At the PBE level, RbCaNi4As4 [P4/mmm, tetragonal] shows a formation energy of -0.51 eV/atom.
At the revPBE level, K2NbBiO6 [Fm-3m] shows a formation energy of -1.60 eV/atom.
At the HSE06 level, ordered CdS0.5Se0.5 [P3m1, trigonal] shows a calculated band gap of 1.46 eV.
According to WC, TmNiSb [F-43m, cubic] (remark: doubtful: the run may have ended in a false, metastable or unconverged electronic or spin state) has a density of states within about 0.2 eV of the Fermi level of 4.946 states/eV per atom, a mean Fermi velocity of 0.463 10⁵ m/s, a spin polarisation near the Fermi level of -91.53 % and a largest spin moment on one atom of 1.524 μB.
At the r2SCAN level, L12 Fe3Pt shows a density of states within about 0.2 eV of the Fermi level of 0.957 states/eV per atom, a mean Fermi velocity of 3.284 10⁵ m/s, a spin polarisation near the Fermi level of -72.70 % and a largest spin moment on one atom of 2.960 μB. As measured, it has an ordered moment of 2.7 μB (Cu3Au type, for Fe, 4.2 K, atomically ordered).
According to PET-MAD-S 1.6 (machine-learned potential), AlB2-type tantalum diboride [P6/mmm, hexagonal] (applied [11-20]–[1-100] shear of +1.12%) has a lowest optical phonon at the zone centre (negative if imaginary) of 412.1 cm⁻¹.
At the PBE level, rutile SnO2 [P42/mnm] (+1% biaxial strain in the (001) plane) (remark: without LO-TO splitting) shows a highest zone-center phonon of 690 cm-1. When unstrained SnO2 (rutile, P42/mnm) is measured, the highest zone-centre phonon is 779.5 cm⁻¹ (powder, 80 K, Raman spectroscopy).
According to HSE06@PBE, a 2D form of bismuth sulfide has a calculated band gap of 1.69 eV.
According to HSE06@PBE, CaMg2Sb2 [P-3m1] (-1.5% biaxial strain in the (0001) plane) has a calculated band gap of 1.52 eV.
According to LDA, CoAl2 [P-3m1, trigonal] (AFM stacking of FM (0001) layers) has a magnetic moment of 0.00 μB/atom.
According to PBE+D3(BJ), bismuth telluride [R-3m, rhombohedral] has a lattice constant a of 4.387 Å, a lattice constant c of 30.26 Å, a density of 7.909 g/cm³, a mean distance to the nearest neighbour of 3.104 Å, a shortest distance from Bi to its first shell of neighbours of 3.070 Å and a longest distance from Bi to its first shell of neighbours of 3.242 Å. Experiment gives it a = 4.383, c = 30.487 Å (293 K, maximum-melting composition, slightly Bi-rich) and a density of 7.73 g/cm³ (298 K).
According to SevenNet-0 (machine-learned potential), wilkmanite (Ni3Se4) [C2/m] (+1.5% biaxial strain in the (010) plane) has a volume of 17.1 Å³/atom. Measurements on unstrained Ni3Se4 (C2/m) find a volume of 16.79 Å³/atom (diffraction).
According to PBE, InCu3O2 [Pmma, orthorhombic] has a bulk modulus of 62 GPa.
According to GW (G0W0 from PBEsol), ordered NaCaAs0.5Sb0.5 [P4mm, tetragonal] has a calculated band gap of 1.63 eV.
According to CHGNet 0.3.0 (machine-learned potential), Ba2ZrVS6 [P-3m1, trigonal] (under biaxial strain of -1.5% in the (11-20) plane) has a volume of 24.6 Å³/atom.
At the PBEsol level, PbSn4S5 [I4/mmm, tetragonal] shows a lowest optical phonon at the zone centre (negative if imaginary) of 27.52 cm⁻¹.
At the PBE level, a sheet of Al2InGaTeSe3 (remark: doubtful) shows an ionization potential of 5.83 eV.
At the PBE level, ordered In0.8Al0.2As0.4Sb0.6 [R3m, rhombohedral] (remark: doubtful: it includes the strain energy of another functional's geometry) shows a formation energy of -0.15 eV/atom.
According to LDA, PdAu2Al2Sb [P-4m2, tetragonal] has a density of 9.622 g/cm³, a mean distance to the nearest neighbour of 2.664 Å, a lattice constant a of 4.301 Å, a lattice constant c of 6.307 Å and a mean distance from the Al site to its 4 nearest neighbours of 2.667 Å.
At the MACE-MPA-0 (machine-learned potential) level, La5Sn3 [P63/mcm, hexagonal] (+3% biaxial strain in (10-10), no Poisson relaxation) shows an energy relative to the unstrained cell of 14.85 meV/atom and a mean in-plane stress, positive in tension of 2.291 GPa.
According to revPBE, InAuO [Cmme, orthorhombic] has a formation energy of -0.24 eV/atom.
At the vdW-DF-cx level, strontium plumbate [Cmcm, orthorhombic] (remark: doubtful: it includes the strain energy of another functional's geometry) shows a formation energy of -1.90 eV/atom. In experiments on SrPbO3 (Pnma), the formation enthalpy is -949.4 kJ/mol (powder, 298.15 K, isoperibol solution calorimetry in 6M HCl).
At the r2SCAN level, HfGe2TiO8 [C2/m] (+1% biaxial strain in the (010) plane) shows an electron effective mass of 0.54 m_e.
According to PBE+D3(BJ), CdI2-type hafnium disulfide (under biaxial strain of +1.5% in the (0001) plane) has a lattice constant a of 3.652 Å, a lattice constant c of 5.722 Å, a density of 6.095 g/cm³, a mean distance to the nearest neighbour of 2.547 Å, a shortest distance from S to its first shell of neighbours of 2.547 Å and a longest distance from S to its first shell of neighbours of 2.547 Å. Experimentally, unstrained HfS2 (hexagonal, P-3m1) has a = 3.64, c = 5.84 Å and a density of 6.03 g/cm³ (theoretical density).